formula  symmetry  theory  remark  volume [Å³/atom]  experiment
orthorhombic AlCuPtPd  Fmmm, no. 69  r2SCAN  -  14  -
tetragonal Cu2IrCoHf2Sc2  P-4m2, no. 115  PET-OMat-S (machine-learned potential)  -  17  -
monoclinic Sb2SeTe2  P21/m, no. 11  PET-MAD-S 1.6+D3(BJ) (machine-learned potential)  -  31  Sb2SeTe2 (R-3m): volume = 30.32 Å³/atom (302 K, diffraction)
Pd2AuAg2In2  C2/m  MACE-MPA-0 (machine-learned potential)  -  18  -
Cs2ReFBr5  I4mm  HSE06  not the ground state  36  -
tetragonal AlAg2Y3  P4/mmm, no. 123  PET-OMat-S (machine-learned potential)  -  24  -
MnFe2Co2  C2/m  PET-OMat-S (machine-learned potential)  -  11  -
hexagonal CuNdSi  P63/mmc, no. 194  r2SCAN  -  20  volume = 20.01 Å³/atom (diffraction)
tetragonal HfSrO3  P4/mbm, no. 127  LDA  -  13  -
triclinic YLa5P2S4  P1, no. 1  PBEsol  -  24  -
tetragonal Zn4Cu5Ag  P4/mmm, no. 123  PET-OMAD-S (machine-learned potential)  -  13  -
trigonal ZnCdBeTe3  P3m1, no. 156  PET-MAD-S 1.6 (machine-learned potential)  -  29  -
HgZnSSe  Cm  HSE06  -  24  -
orthorhombic Bi2GaZr3TaHf2  Amm2, no. 38  LDA  -  21  -
tetragonal Sn4HgPt3La2  P-4m2, no. 115  r2SCAN  -  24  -
cubic ordered Nb3Se0.75S0.25  Fm-3, no. 202  PBEsol  -  16  -
tetragonal ordered Sr2InAu3Sn0.5Ge3.5  I-42m, no. 121  PET-OMAD-S (machine-learned potential)  -  22  -
monoclinic Cu2Co  P2/m, no. 10  MEAM (force field)  -  12  -
CdZn4O5  I-4  r2SCAN+D4  -  12  -
monoclinic ordered Ga0.5Al0.5P  Cm, no. 8  PBEsol  -  20  -
cubic NiCu3Co16Ti4  P-43m, no. 215  PET-OMat-S (machine-learned potential)  -  12  -
monoclinic Al4PbBaO8  Pm, no. 6  LDA  -  14  -
trigonal Al2Rh2Si  P-3m1, no. 164  PBEsol  -  15  -
monoclinic ordered W0.5Mo0.5STe  P2/m, no. 10  rVV10  -  22  -
orthorhombic MnMoV6  Cmmm, no. 65  PBEsol  -  13  -
monoclinic Al3NiRu4Ge2  C2/m, no. 12  r2SCAN  -  13  -
orthorhombic HfCa6Se5S3  Fmm2, no. 42  r2SCAN  -  26  -
monoclinic Ga2MgAg2Y2  C2/m, no. 12  HSE06  -  21  -
monoclinic Pd3Ca2Sb2  C2/m, no. 12  r2SCAN  -  22  -
Ba3SrZn3F14  P31m  SevenNet-0+D3(BJ) (machine-learned potential)  -  15  -
PdAu3In  Cmcm  MACE-MPA-0 (machine-learned potential)  -  18  -
tetragonal ordered Cd0.5Zn0.5S  I-42d, no. 122  r2SCAN  -  22  -